Calculated properties

compound; space group; system; method; remark; result; expt.
Rb₄SSe; P4/mmm; -; PBEsol; -; static permittivity 6.2; -
ZrSi₂C₃; Imm2; -; r2SCAN; without LO-TO splitting; top optical phonon 799 cm⁻¹; -
LaPdZnGe₂; I4̄m2; +1% equibiaxial strain in (110); r2SCAN; -; "density of states within about 0.2 eV of the Fermi level 0.244 states/eV per atom; energy relative to the unstrained cell 1.972 meV/atom; mean in-plane stress, positive in tension 1.595 GPa"; -
La4PAsBiSb; P2/m; -; MACE-MPA-0 (machine-learned potential); -; volume 32.1 Å³ per atom; -
K2NaH2F; Cm; +2.4% biaxial strain in the (001) plane, other dimensions held; PBEsol; -; "energy relative to the unstrained cell 3.180 meV/atom; mean in-plane stress, positive in tension 1.102 GPa"; -
CaOF; C2/m; -; LDA; doubtful: it includes the strain energy of another functional's geometry; energy of formation -3.25 eV per atom; -
HfPd₂Al; P6₃/mmc; -; r2SCAN; -; density of states within about 0.2 eV of the Fermi level 0.512 states/eV per atom; -
PbTe; P6₃/mmc; +2.4% equibiaxial strain in (112̄0); LC-ωPBE+SOC; -; volume 34.8 Å³ per atom; unstrained PbTe (Fm-3m): volume 29.18 Å³/atom (diffraction)
FrRuCl6; R-3; -; r2SCAN; not the ground state; "elastic constant C33 26.83 GPa; elastic constant C44 3.00 GPa; highest zone-centre vibration of the computed cell 347.2 cm⁻¹; largest spin moment on one atom 1.913 μB; Poisson's ratio (Hill average) 0.306; longitudinal speed of sound in a polycrystal 2.119 km/s"; -
Ti₂Sn₃S₄Se₆; P3m1; -; HSE06; -; calculated band gap 0.45 eV; -
AgCd₂GaSe₄; I4̄2m; in the AgCd₂InSe₄ lattice; vdW-DF-cx; -; calculated band gap 0.23 eV; unstrained AgCd2GaSe4 (phase not stated): band gap 1.7 eV (293 K, approximate value)
Hf₂Mn; I4/mmm; -; HSE06; -; elastic Debye temperature 307.6 K; -
α-SnS; Pnma; -3.6% biaxial (010) strain at constant perpendicular cell length; HSE06; -; calculated smallest direct gap 1.337 eV; unstrained SnS (alpha-SnS, orthorhombic Pnma): smallest direct gap 1.3 eV (single crystal, 300 K, spectroscopic ellipsometry)
Y₂InAlS₆; R3; -; TM; -; calculated smallest direct gap 2.286 eV; -
Cs₂NaTaSe₄; I4̄2m; -; r2SCAN; -; "mean electronic relative permittivity 3.923; long-wavelength refractive index (mean over directions) 1.981; birefringence (extraordinary less ordinary index) -0.013"; -
Cs₂RbTlPd₂S₄; Cm; -; HSE06; -; "mean distance from Rb to its 17 nearest neighbours 3.894 Å; mean distance from Tl to its 17 nearest neighbours 3.877 Å"; -
CaMg₂H₆; P4/mmm; -; r2SCAN; without LO-TO splitting; top optical phonon 1773 cm⁻¹; -
CdN₆; C2; external pressure of 5 GPa; rev-vdW-DF2; -; calculated smallest direct gap 1.479 eV; -
Sc2NbB6; P6/mmm; -; r2SCAN; -; "density of states within about 0.2 eV of the Fermi level 0.170 states/eV per atom; shear modulus (Hill average) 236.9 GPa; Young's modulus (Hill average) 529.4 GPa; elastic constant C11 584.8 GPa; elastic constant C12 45.39 GPa; elastic constant C13 100.5 GPa"; -
CdHgZn2Te4; P-42m; -; PBEsol; -; "hole mass (harmonic mean over directions) 0.093 m_e; shear modulus (Hill average) 18.18 GPa; Young's modulus (Hill average) 48.15 GPa; elastic constant C11 60.45 GPa; elastic constant C12 37.70 GPa; elastic constant C13 38.35 GPa"; -
Pt; Fm3̄m; uniaxial strain ∥ [001]: +2%; PET-OMat-S (machine-learned potential); -; volume 15.7 Å³ per atom; unstrained Pt (Fm-3m): volume 15.08 Å³/atom (diffraction)
Pb2HgZnS4; P3m1; -; PBEsol; -; hole mass (harmonic mean over directions) 0.357 m_e; -
Ge₃SnO₈; P2/m; -; PBEsol; -; volume 10.1 Å³ per atom; -
GeTe; Cmc2₁; in the SiTe lattice; SG4; -; "density of states within about 0.2 eV of the Fermi level 0.215 states/eV per atom; mean Fermi velocity 3.256 10⁵ m/s"; -